DFT results

As measured, the (001) surface of TiO2 (P42/mnm) has an ionisation energy of 7.57 eV (single crystal, (001) face, UPS work function plus XPS valence-band edge). We ran HSE06 hybrid DFT on the (001) facet of rutile (TiO<sub>2</sub>) (7.4 Å thick film) and found that its ionisation energy is 6.65 eV.
We ran r2SCAN meta-GGA on the (111) facet of C (space group Fd-3m, no. 227) (slab thickness 10.3 Å, H-passivated) and found that its ionisation energy is 3.65 eV.
We ran DFT-LDA on a (0001) film of Al2O3 (about 13 Å thick, with In for the outermost Al) and found that its ionisation energy is 4.83 eV.
When the (101) surface of SrCu2S2 (space group I4/mmm) (10.7 Å film) is calculated with DFT (PBEsol), the ionisation energy is 4.48 eV.
When the (010) facet of BaCa<sub>2</sub>F<sub>6</sub> (space group Immm, no. 71) (11.7 Å thick film) is calculated with DFT (PBE), the ionisation energy is 7.08 eV.
When the (11-20) facet of ordered In<sub>0.25</sub>Ga<sub>0.25</sub>Al<sub>0.5</sub>P (space group P3m1, no. 156) (9.8 Å thick film) is calculated with DFT (PBE), the ionisation energy is 5.41 eV.
When a sheet of HfSSe (space group P3m1, no. 156) (3L) is calculated with vdW-DF-cx (remark: doubtful), the ionisation energy is 5.43 eV.
We ran HSEsol on the (110) facet of rock-salt PbSe (space group Fm-3m, no. 225) (4.3 Å thick film) and found that its ionisation energy is 5.26 eV.
We ran HSE06 hybrid DFT on the (010) facet of ordered AlP<sub>0.5</sub>As<sub>0.25</sub>Sb<sub>0.25</sub> (space group Cm, no. 8) (6.1 Å thick film) (remark: doubtful: the step to a band edge, which was taken from another method's bands, may not hold here) and found that its ionisation energy is 5.73 eV.
We ran rev-vdW-DF2 on a sheet of TiTe<sub>2</sub> (space group R3m, no. 160) (1 layer thick) and found that its ionisation energy is 5.48 eV.
When the (001) facet of CoSbS (space group P2<sub>1</sub>3, no. 198) (11.7 Å thick film) is calculated with DFT (PBE), the ionisation energy is 4.69 eV.
When the (010) facet of Sc<sub>2</sub>Se<sub>3</sub> (space group Pnma, no. 62) (3.8 Å thick film) is calculated with r2SCAN meta-GGA, the ionisation energy is 6.55 eV.
We ran HSE06@PBE on the (11-20) facet of ordered CdS<sub>0.5</sub>Se<sub>0.5</sub> (space group R3m, no. 160) (6.3 Å thick film) and found that its ionisation energy is 6.33 eV.
When the (100) facet of GaPO<sub>4</sub> (space group I-4, no. 82) (9.9 Å thick film) is calculated with DFT (PBE), the ionisation energy is 8.48 eV.
In experiments on the (110) surface of GaAs (F-43m), the ionisation energy is 5.56 eV ((110) face). We ran HSE06@PBE on the (110) facet of zinc-blende GaAs (10.1 Å thick film) and found that its ionisation energy is 5.28 eV.
We ran HSE06@PBE on the (100) facet of rutile-type ZrO<sub>2</sub> (space group P4<sub>2</sub>/mnm, no. 136) (7.4 Å thick film) and found that its ionisation energy is 8.66 eV.